Bi2Te3, two-dimensional (2D) nanosheet, biaxially strained in plane by +0.75% by HSE06+D4 → calculated min. direct gap 1.762 eV
GaTe, sheet by WC → electron band mass 0.28 m₀
Zn6S2Se3Te [P3m1, trigonal], under +4.5% shear between [0001] and [1-100] by revPBE+D3(BJ) → calculated min. direct gap 0.426 eV
Mg7ZnO8 [P2/m] by DFT-r2SCAN → mh* (harmonic average over directions) 2.361 m₀
NbMo2CN2 [P-6m2, hexagonal] by PET-OMAD-S (machine-learned potential) → mean atomic volume 10.2 Å³/atom
Sc2InAlO6 [R3, rhombohedral] by DFT-PBEsol → formation energy from the elements -2.93 eV atom⁻¹
rutile HfO2 by DFT-PBEsol → C33 473.6 GPa, C44 102.7 GPa, Poisson's ratio (Hill) 0.299 [measured: HfO2 (phase not stated): Poisson's ratio = 0.2]
MoO3, sheet, +0.75% biaxial strain in its plane by DFT-PBEsol → calculated band gap 1.77 eV
V2Mn5SbO12 [C2/m] by PBE+U → mean atomic volume 11.0 Å³/atom
Pb2SSe, two-dimensional (2D) nanosheet by RPBE (remark: doubtful) → ionisation energy 4.30 eV
TiCoGe2 [Pmn21, orthorhombic] by PET-OMat-S (machine-learned potential) → B0 133 GPa
Mn5Co3N2 [Pmm2, orthorhombic], under +2.4% shear between [010] and [100] by DFT (LDA) (remark: doubtful) → D(E) averaged from about 0.2 eV below to about 0.2 eV above EF 0.812 states/eV per atom, degree of spin polarisation around EF 30.17 %, highest spin moment of any atom 2.612 μ_B, strain energy per atom 2.248 meV per atom, τ 3.090 GPa
zinc-blende GeC [F-43m, cubic], (001) plane strained biaxially by +3% by DFT-PBEsol → electron band mass 0.34 m₀
CoCd2 [Fddd, orthorhombic] by PET-OMat-S (machine-learned potential) → mean atomic volume 18.2 Å³/atom
c-TiS2, (001) plane strained biaxially by +1.5% by GFN1-xTB (tight binding) (remark: without LO-TO splitting) → highest-frequency Γ mode without LO–TO splitting 330 cm^-1
GaAs [P63/mmc, hexagonal] by revPBE+D3(BJ) → calculated band gap 0.00 eV [measured: GaAs (cubic, F-43m): band gap = 1.42 eV (direct)]
Al3PAs2 [Imm2, orthorhombic], at 3 GPa by B3LYP → calculated band gap 2.90 eV
Al2NP [P3m1, trigonal], under +6.75% shear between [0001] and [1-100] by DFT-r2SCAN (remark: without LO-TO splitting) → highest-frequency Γ mode without LO–TO splitting 665 cm^-1
SnSi3O8 [C2/m], -1% biaxial strain in the (010) plane by HSE06@PBE → calculated min. direct gap 5.601 eV
CaZnCl4, two-dimensional (2D) nanosheet by MACE-MPA-0 (machine-learned potential) (remark: without LO-TO splitting) → highest-frequency Γ mode without LO–TO splitting 280 cm^-1
Ti4Cr3N7 [C2/m] by SevenNet-l3i5 (machine-learned potential) → formation energy from the elements -1.18 eV atom⁻¹
HfTi5N6 [C2/m], +1.6% biaxial strain in the (010) plane by GFN1-xTB (tight binding) → strain energy per atom 6.169 meV per atom, ⟨σ∥⟩ (tension positive) 6.128 GPa
YGa2AlN4 [R3m, rhombohedral] by DFT-r2SCAN → calculated density 6.222 g cm⁻³, average distance from each atom to its closest neighbor 2.149 angstrom, unit cell dimension a 3.096 angstrom, lattice parameter c 30.03 angstrom, average of the 6 shortest interatomic distances from the Ga site 2.154 angstrom
PbSiO3 [Pm-3m, cubic] by MACE-MPA-0 (machine-learned potential) → mean atomic volume 10.7 Å³/atom [measured: PbSiO3 (P2/c): volume = 14.93 Å³/atom (diffraction)]
Hf2TiSiO8 [I-4m2] by DFT-PBEsol → formation energy from the elements -3.24 eV atom⁻¹
HfZr2TiSe8 [P-4m2, tetragonal] by DFT-PBE → formation energy from the elements -0.98 eV atom⁻¹
monoclinic In2Ge2O7, at 6 GPa by DFT (LDA) → calculated min. direct gap 2.260 eV [measured: In2Ge2O7 (C2/m) at ambient pressure: band gap = 4.43 eV]
rutile VO2 [P42/mnm, tetragonal], ε_[001] = -1.2%, uniaxial by DFT-PBEsol → D(E) averaged from about 0.2 eV below to about 0.2 eV above EF 0.522 states/eV per atom, degree of spin polarisation around EF 84.20 %, highest spin moment of any atom 0.900 μ_B, strain energy per atom 1.561 meV per atom, uniaxial stress σ (positive in tension) -4.266 GPa
MnZnO3 [R32, rhombohedral], (0001) plane strained biaxially by -3% by PET-OMat-S (machine-learned potential) → mean atomic volume 9.9 Å³/atom
CaCoO2 [P4/mmm], -1% uniaxial strain along [100] by PET-OMat-S (machine-learned potential) → strain energy per atom 0.299 meV per atom, uniaxial stress σ (positive in tension) -0.862 GPa
RuCuAl [F-43m, cubic] by DFT-r2SCAN (remark: doubtful) → modulus of rigidity (Hill average) 16.38 GPa, aggregate Young's modulus Y (VRH) 47.49 GPa, C11 174.7 GPa, C12 148.2 GPa, C44 18.91 GPa, Poisson's ratio (Hill) 0.450
Cu2PbSnTe4 [I-4, tetragonal] by SevenNet-0 (machine-learned potential) → B0 36 GPa